PBEsol+SOC run on Sc4MoIr3 intermetallic (space group I4/mmm, no. 139) (remark: doubtful) finished: magnetic moment = 0.09 μB/atom
r2SCAN meta-GGA run on Cu6Ge5In2Sn3Sr4 (space group Fmm2, no. 42) finished: mean atomic volume = 21.1 Å3/atom
r2SCAN+D3(BJ) run on urea (CH4N2O) (space group P-421m), at 4 GPa finished: mean atomic volume = 7.6 Å3/atom [measured: CH4N2O (P-421m) at ambient pressure: volume 9.11 Å³/atom (293 K, diffraction)]
r2SCAN+rVV10 run on Bi3AsS3Te3 (space group Pm) finished: mean atomic volume = 29.2 Å3/atom
rVV10 run on C5H4Br2OS2 (space group C2/c), at 3 GPa finished: computed VBM–CBM gap = 1.94 eV
HSE06 hybrid DFT run on Sc3Hf2N4 (space group R-3m) finished: ΔHf = -1.78 eV atom⁻¹
HSEsol run on C22H24S2 (space group P-1), at 2 GPa finished: computed Eg (direct) = 3.322 eV
HSE06 hybrid DFT run on Sr2Au2Bi intermetallic (space group P4/mbm, no. 127) finished: mean atomic volume = 29.0 Å3/atom
AM05 run on Sc4Ag2NiAl intermetallic (space group R-3m, no. 166) finished: DOS near EF (about ±0.2 eV) = 0.808 states/eV per atom
LDA+U run on ZrTiO4 (space group I41md), at 12 GPa finished: hole effective mass mh* harmonically averaged over directions = 1.861 m0
PET-OMat-S (machine-learned potential) run on BaSn2Te3 (barium tin telluride) (space group P-3m1, no. 164) finished: mean atomic volume = 36.8 Å3/atom
PET-OMAD-S (machine-learned potential) run on V2O5 (space group Pbam), +3% shear strain between [010] and [001] finished: strain-induced change in total energy = 1.301 meV per atom, shearing stress = 0.981 GPa
CHGNet 0.3.0 (machine-learned potential) run on RbZnAuTe2 (rubidium zinc gold telluride) (space group Cmme, no. 67), -2.4% biaxial strain in the (010) plane finished: mean atomic volume = 34.6 Å3/atom
DFT (PBEsol) run on CoPd2Ni5 intermetallic (space group Cmmm, no. 65) finished: DOS near EF (about ±0.2 eV) = 1.399 states/eV per atom, spin polarization P close to the Fermi level = -76.07 %, largest local magnetic moment (spin contribution) = 1.825 μ_B
HSE06 hybrid DFT run on AsLa4P2Se (space group P2/m, no. 10) (remark: without LO-TO splitting) finished: ω_max(Γ) = 263 cm^-1
SevenNet-l3i5 (machine-learned potential) run on GdO2 (gadolinium oxide) (space group C2/m, no. 12) finished: compression modulus = 124 GPa
DFT (PBEsol) run on RhNiZnGa intermetallic (space group F-43m, no. 216), +3.6% biaxial strain in the (110) plane, other dimensions held finished: DOS near EF (about ±0.2 eV) = 0.533 states/eV per atom, average electron speed at the Fermi level = 4.404 10⁵ m/s, strain-induced change in total energy = 38.20 meV per atom, half-trace of the in-plane stress tensor (compression negative) = 12.33 GPa
MACE-MPA-0 (machine-learned potential) run on TiIrCoCu intermetallic (space group F-43m, no. 216), on the lattice of TiIrCoAl finished: compression modulus = 166 GPa
GFN1-xTB (tight binding) run on AsIn6P4Sb (space group P3m1, no. 156) finished: mean atomic volume = 27.9 Å3/atom
DFT-LDA run on S2Se6Sn3W (space group P2/m, no. 10) (remark: doubtful: it includes the strain energy of another functional's geometry) finished: ΔHf = -0.32 eV atom⁻¹
r2SCAN meta-GGA run on MoCo (space group Pm-3m) (remark: not the ground state) finished: magnetic moment = 1.20 μB/atom
r2SCAN meta-GGA run on Sr3NiN2O (space group P4/mmm), -0.75% biaxial strain in the (001) plane finished: a-axis lattice constant = 3.751 Å, lattice parameter c = 8.834 Å, volumetric mass density = 4.883 g cm⁻³, average distance from each atom to its closest neighbor = 2.219 Å, shortest N–neighbor distance in the first coordination shell = 1.749 Å, largest N–ligand distance in the first coordination shell = 1.749 Å
mBEEF run on AuAg2Te2 (gold silver telluride) (space group C2/m, no. 12), +2.4% biaxial strain in the (010) plane, other dimensions held finished: DOS near EF (about ±0.2 eV) = 0.248 states/eV per atom
DFT (PBEsol) run on AgAl2Se4 (space group P-42m), on the lattice of AgAl2Te4 finished: compression modulus = 13 GPa
MACE-MPA-0 (machine-learned potential) run on La3Zn2Sn2 intermetallic (space group Immm, no. 71) finished: lowest q = 0 optical phonon frequency ν_opt (minus sign if imaginary) = 38.58 cm^-1
r2SCAN meta-GGA run on NaRbLa2O4 (space group P-6m2) finished: electron effective mass = 0.53 m0
DFT (PBEsol) run on ScInS2 (scandium indium sulfide) (space group R-3m, no. 166) finished: compression modulus = 54 GPa
SCAN run on ZrPdAuPb (space group F-43m) finished: computed VBM–CBM gap = 0.00 eV
r2SCAN meta-GGA run on LaAg2O4 (space group I41/a), -0.75% biaxial strain in the (001) plane finished: a-axis lattice constant = 6.039 Å, lattice parameter c = 10.47 Å, volumetric mass density = 7.282 g cm⁻³, average distance from each atom to its closest neighbor = 2.121 Å, shortest Ag–neighbor distance in the first coordination shell = 2.055 Å, largest Ag–ligand distance in the first coordination shell = 2.080 Å
PBEsol+DMFT run on MnFe2Si (space group Fm-3m), +1% biaxial strain in the (001) plane finished: largest local d moment surviving at long times in the paramagnet = 2.660 μ_B, largest instantaneous d-electron local moment = 3.007 μ_B
GLLB-SC run on ZnGaAlS4 (zinc gallium aluminum sulfide) (space group I-4, no. 82), at 1 GPa finished: electron effective mass = 0.30 m0
DFT (PBEsol) run on FeCoPd intermetallic (space group Pnma, no. 62) finished: computed VBM–CBM gap = 0.00 eV